DFT results

GGA-PBEsol gives rhombohedral GaAlAsSb (R3m, rhombohedral) (+0.8% biaxial strain in the (0001) plane) a minimum optical phonon frequency ω_min at the Γ point (imaginary modes negative) of 48.59 cm^-1.
GGA-PBE gives Li3PSeS3 (Amm2) an average volume per atom of 20.7 Å^3/atom.
GGA-PBEsol predicts that SrIr2 (Fd-3m) (+2% biaxial strain in the (001) plane) has a density of states N(E) averaged over approximately E_F ± 0.2 eV of 1.071 states/eV per atom, a strain-induced change in total energy of 9.386 meV/atom and a ⟨σ_∥⟩ (tension positive) of 4.110 GPa.
GGA-PBEsol gives orthorhombic Fe2PtNi (Cmmm, orthorhombic) (-3% biaxial strain in the (010) plane, other dimensions held) a ⟨d_NN⟩ of 2.491 Å, a shortest Fe–X distance (X in the first shell) of 2.491 Å and a distance from iron to the furthest atom in its first coordination sphere of 2.553 Å.
PET-MAD-S 1.6 (machine-learned potential) gives CoNiSi2 (Pmn21) (+2% biaxial strain in the (001) plane) a strain-induced change in total energy of 8.544 meV/atom and a ⟨σ_∥⟩ (tension positive) of 5.666 GPa.
r2SCAN+D3(BJ) predicts that TaSSe (R3m) has an E_f of -1.10 eV atom⁻¹.
GGA-PBEsol predicts that ilmenite-type MnSnO3 (R-3) (+2.25% shear strain between [11-20] and [0001]) (remark: not the ground state) has a highest spin magnetic moment among all atomic sites of 4.435 μ_B, a strain-induced change in total energy of 0.710 meV/atom and a shear component of the stress tensor of 0.845 GPa.
GGA-PBEsol gives rhombohedral CuSnF6 (R-3, rhombohedral) (+2% uniaxial strain along [0001]) an average volume per atom of 13.4 Å^3/atom. Experimentally, unstrained CuSnF6 (R-3) has a volume of 13.12 Å³/atom (diffraction).
MACE-MPA-0 (machine-learned potential) predicts that trigonal NiCuSn2 (P3m1, trigonal) (remark: without LO-TO splitting) has a highest Γ-point phonon frequency of 221 cm^-1.
GGA-PBE gives B2 NiAl (Pm-3m) (+1.2% uniaxial strain along [001]) (remark: without LO-TO splitting) a highest Γ-point phonon frequency of 297 cm^-1.
GGA-PBEsol gives trigonal Sc2CS (P3m1, trigonal) (remark: doubtful) a ⟨d_NN⟩ of 2.195 Å and a c of 6.338 Å.
GGA-PBE gives tetragonal LuBa2Cu3O6 (P4/mmm, tetragonal) (+2.4% uniaxial strain along [001]) a computed electronic band gap of 0.00 eV.
rev-vdW-DF2 gives Ge2SSe (Pmn21) (+2.4% biaxial strain in the (010) plane) an electron effective mass of 0.27 mₑ.
r²SCAN predicts that Ba2FeNbO6 (P4/mmm) (+3.6% uniaxial strain along [001]) (remark: not the ground state) has a net spin moment of 0.47 μB/atom.
HSE06@PBE predicts that monoclinic Na6LiAgS4 (C2/m, monoclinic) has a computed electronic band gap of 3.44 eV.
GGA-PBE gives tetragonal strontium zirconate (I4/mcm, tetragonal) (on the lattice of BaZrO3) a ⟨d_NN⟩ of 2.254 Å and a mean distance d_avg of the 12 nearest atoms from the Sr site of 3.005 Å.
GGA-PBEsol predicts that SbTe4 (P4/mcc) (+0.8% biaxial strain in the (001) plane) has a ⟨σ_∥⟩ (tension positive) of 1.053 GPa.
WC predicts that PdNi9Al2 (P4/mmm) has a density of states N(E) averaged over approximately E_F ± 0.4 eV of 1.146 states/eV per atom, a spin polarization P close to the Fermi level of -33.27 % and a highest spin magnetic moment among all atomic sites of 0.509 μ_B.
LDA predicts that trigonal Al2InGaO6 (P-3m1, trigonal) (+0.75% uniaxial strain along [0001]) has a strain averaged over the two transverse directions of -0.188 %.
GGA-PBEsol gives Sr3Co2O5Cl2 (I4/mmm) (+1% biaxial strain in the (001) plane) (remark: doubtful) a net spin moment of 0.27 μB/atom.
GGA-PBE predicts that δ-titanium nitride (+3% uniaxial strain along [001]) has a minimum optical phonon frequency ω_min at the Γ point (imaginary modes negative) of 417.6 cm^-1.
GGA-PBEsol gives monoclinic LiCo3O6 (C2/m, monoclinic) (+1% biaxial strain in the (001) plane) a highest spin magnetic moment among all atomic sites of 0.546 μ_B, a strain-induced change in total energy of 2.258 meV/atom and a ⟨σ_∥⟩ (tension positive) of 4.013 GPa.
PET-MAD-S 1.6 (machine-learned potential) gives rhombohedral TiMoCSi (R3m, rhombohedral) a minimum optical phonon frequency ω_min at the Γ point (imaginary modes negative) of 185.6 cm^-1.
GGA-PBEsol gives rhombohedral germanium telluride (at 6 GPa) (remark: doubtful: differences from other cells or methods may come from unequal k-meshes, smearings or other settings; without LO-TO splitting) a highest Γ-point phonon frequency of 93 cm^-1. Experimentally, GeTe (R3m) at ambient pressure has a highest zone-centre phonon of 123 cm⁻¹ (Raman).
TASK gives rhombohedral Al3NO3 (R-3m, rhombohedral) (+1% uniaxial strain along [0001]) a computed smallest valence-to-conduction band gap at the same k-point of 6.298 eV.
GGA-PBE gives tetragonal FePtPd6 (P4/mmm, tetragonal) (on the lattice of FePtNi6) a net spin moment of 0.51 μB/atom.
PET-OMAD-S (machine-learned potential) predicts that Sc2C (P-3m1) has a C11 of 156.5 GPa, a C12 of 46.88 GPa, a C13 of 19.99 GPa, a C33 of 121.5 GPa and a C44 of -0.99 GPa.
LDA predicts that rhombohedral Ru2PtAgAl4 (R-3m, rhombohedral) has an E_f of -0.60 eV atom⁻¹.
PBE+D3(BJ) gives monoclinic ordered Sb2S1.5Te1.5 (C2/m, monoclinic) (at 2 GPa) an average volume per atom of 26.9 Å^3/atom.
rev-vdW-DF2 predicts that trigonal tin ditelluride (P-3m1, trigonal) has a computed electronic band gap of 0.00 eV.
r²SCAN predicts that Ta5Nb (Pmm2) (remark: doubtful: it includes the strain energy of another functional's geometry) has an E_f of 0.23 eV atom⁻¹.
GGA-PBE gives orthorhombic Sc3InAlN5 (Imm2, orthorhombic) (+1.5% biaxial strain in the (001) plane) an a-axis lattice constant of 3.214 Å, a cell parameter along the b axis of 4.590 Å, a c of 15.65 Å, a mass density of 4.988 g/cc, a ⟨d_NN⟩ of 2.193 Å and a shortest In–X distance (X in the first shell) of 2.276 Å.